First-principles data

Within r2SCAN+rVV10, NaBiP₂S₆ (Pc) is found to have a volume of 22 Å³/atom. Cu₄TiS₄ (I-42m) was studied in r2SCAN+D4, where its density equals 4.68 g/cm³ and its energy above competing phases equals -41 meV/atom. Within r2SCAN+rVV10, HgMoO₄ (C2/c) is found to have a net moment of 0.0 μB/atom. SnF₂ (Pbcn) was studied in r2SCAN+rVV10, where its net moment equals 0.0 μB/atom. ordered Ge₀.₇₅Si₀.₂₅ (I-42d) was studied in r2SCAN, where its density equals 4.62 g/cm³ and its energy above competing phases equals 5 meV/atom. Within PBEsol, Hf3SnC (Pm-3m) is found to have an energy of formation of -0.5 eV/atom. CaPd2I6 (C2/m) was studied in r2SCAN, where its electronic permittivity equals 6.96. B2 RbH was studied in HSE06, where its theoretical least direct gap equals 4.34 eV. In experiments on RbH (Fm-3m), the optical gap is 4.91 eV (at an unstated temperature, by optical transmission). KHoTi₂O₆ (Pbcm) was studied in r2SCAN, where its static permittivity equals 65. Ba₄Ti₃SnO₁₂ (Cm) (ISPIN = 1) was studied in r2SCAN+rVV10, where its density equals 6.40 g/cm³ and its cohesive energy equals 6.32 eV/atom. Within r2SCAN, Li₃Pd₂H₅ (Immm) is found to have a theoretical band gap of 0.0 eV. Within HSE06, ordered W₀.₅Mo₀.₅O₃ (Pm) is found to have a theoretical least direct gap of 3.84 eV.